Compound & Space group & System & Theory & Remark & Formation energy [eV/atom] & measured \\
\hline
δ-AuSn & - & - & vdW-DF2 & - & -0.2 & formation enthalpy = -31 kJ/mol, or -0.16 eV/atom (nickel arsenide structure) \\
gamma-CsPbI3 & Pnma & - & AM05 & - & -1.0 & formation enthalpy = -538.9 kJ/mol (solution calorimetry in DMSO) \\
orthorhombic Ag₂Nb(S₂)(P₂S₆) & Pnma & - & BEEF-vdW & - & -0.4 & - \\
rhombohedral AgAsSe₂ & R3̄m & - & r2SCAN meta-GGA & - & -0.1 & AgAsSe2 (phase not stated): formation enthalpy = -0.141 eV/atom (298 K, EMF) \\
ScMn₂ Laves phase & - & using the r²SCAN-relaxed structure & RPA & from α-Mn & -0.1 & - \\
orthorhombic YbCl₂ (ytterbium(II) chloride) & Pbca & - & HSE06, corrected for spin-orbit coupling & - & -2.5 & formation enthalpy = -181.8 kcal/mol (298 K, second-law vapor pressure) \\
cubic HoIr & Pm3̄m & - & r2SCAN+D3 & - & -1.0 & formation enthalpy = -161 kJ/mol (298 K, high temperature calorimetry) \\
xenotime ytterbium phosphate & - & - & HSE06 hybrid DFT & - & -3.0 & formation enthalpy = -1937 kJ/mol (powder, 298 K, oxide-melt drop solution calorimetry) \\
orthorhombic Ba₂BiFeS₅ & Pnma & - & r2SCANh & - & -1.5 & - \\
Th2S3 & Pnma & - & DFT (PBEsol) & - & -2.0 & formation enthalpy = -262 kcal/mol, or -2.272 eV/atom (298 K) \\
haydeeite (Cu₃Mg(OH)₆Cl₂) & - & - & optB86b-vdW & - & -1.1 & - \\
AuBe5-type ZrNi5 & F-43m & - & r2SCANh & - & -0.3 & formation enthalpy = -209.9 kJ/mol, or -0.3625 eV/atom (powder, calorimetry) \\
cubic YRh₂ & Fd3̄m & - & BLYP & - & -0.8 & formation enthalpy = -196.2 kJ/mol (powder, direct synthesis calorimetry at 1473 K) \\
Li2Pt3B & P4332 & - & BLYP & - & -0.7 & - \\
orthoferrite ytterbium ferrite & Pnma & - & r2SCAN+D4 & - & -2.6 & - \\
tetragonal HfAu₂ & I4/mmm & - & r2SCAN+D3 & - & -0.6 & - \\